First-principles data

We ran GGA-PBE on double perovskite Ba<sub>2</sub>NiMoO<sub>6</sub> and found that its calculated minimum vertical gap between the valence and conduction bands is 1.54 eV.
When Pb2Fe2O5 (space group I4/mmm) is calculated with r2SCAN with spin-orbit coupling, self-consistent, the self-consistent r2SCAN magnetocrystalline anisotropy constant K is -1.85 MJ/m³ and the E<sub>MCA</sub> per magnetic atom (self-consistent r2SCAN+SOC) is -0.893 meV.
We ran r²SCAN on α-NaAlO2 (space group R-3m) and found that its ion-clamped dielectric constant is 2.78, its lowest zone-center optical phonon frequency is 208 cm-1 and its ω<sub>max</sub>(Γ) with LO–TO splitting is 824 cm-1.
When Sc<sub>3</sub>Al<sub>2</sub>N<sub>4</sub> (space group P3m1, trigonal) is calculated with r²SCAN, the bulk modulus K is 167 GPa.
When HoAl<sub>4</sub> (space group Imma, orthorhombic) is calculated with GGA-PBE (remark: 4f levels left out), the calculated E<sub>g</sub> is 0.00 eV.
We ran r²SCAN on NaFeF3 (space group Pnma) and found that its E<sub>f</sub> is -2.62 eV/atom.
We ran r²SCAN on PbSiF<sub>6</sub> (space group R-3, rhombohedral) and found that its atomic volume is 12.0 Å3/atom.
Experimentally, TbNiAl (P-62m) has a volume of 18.21 Å³/atom (diffraction). When TbNiAl (space group P-62m, hexagonal) is calculated with r²SCAN, the atomic volume is 18.0 Å3/atom.
We ran HSEsol on BaSrI4 (space group Pca21) and found that its magnetic moment is 0.00 μ_B/atom.
When NiTi(BO3)2 (space group R-3) is calculated with GGA-PBE, the atomic volume is 9.2 Å3/atom.
When ScMnRh<sub>2</sub> (space group Fm-3m, cubic) is calculated with r2SCAN+rVV10, the E<sub>f</sub> is -0.77 eV/atom.
In experiments on SbAsO3 (P21/c), the volume is 16.33 Å³/atom (diffraction). When SbAsO3 (space group P21/c) is calculated with r²SCAN, the atomic volume is 18.1 Å3/atom.